compound; symmetry; system; theory; result; experiment
lanthanum orthoniobate; I4₁/amd; -; HSE06; computed minimum direct band gap 5.85 eV; LaNbO4 (C2/c): optical gap = 4.35 eV (from a fit that allows for excitons, at an unstated temperature, by diffuse reflectance, on a powder)
CaMgPCl; P-3m1; -; HSE06; computed energy gap 2.88 eV; -
Al2 Ba1 Se4; Cccm; -; r2SCAN+rVV10; formation energy from the elements -1.52 eV atom⁻¹; -
Be1 P2 Sn1; Pna2₁; -; HSE06; computed energy gap 1.49 eV; -
H2TeO4; P21/c; -; r2SCAN+D4; computed minimum direct band gap 2.87 eV; -
Hf5 N8 Rb1 Sc2; R-3m; -; LDA; bulk modulus B_0 209 GPa; -
Mo2 O11 V2; P1; -; r2SCAN+rVV10; total magnetic moment per atom 0.00 μ_B/atom; -
Li6MgTe4; P-4m2; -; r2SCAN; V/N 24.9 Å³/atom; -
Ca3SiO5; P4/ncc; -; r2SCAN; "shear modulus of elasticity 50 GPa; Young's modulus (Y) 115 GPa"; Ca3SiO5 (phase not stated): Young's modulus = 135 GPa
B1 Hf2 N1; P6₃/mmc; (10-12) face; r2SCAN; electron work function 3.68 eV; -
Ba4 Ga3 O12 Tc1; Im-3m; -; r2SCAN; formation energy from the elements -2.38 eV atom⁻¹; -
Ti5C3O2; C2/m; -; r2SCAN; "surface energy γ of the lowest-energy face in its most stable termination 0.99 J m⁻²; work function of the most stable termination of the lowest-energy surface 2.35 eV"; -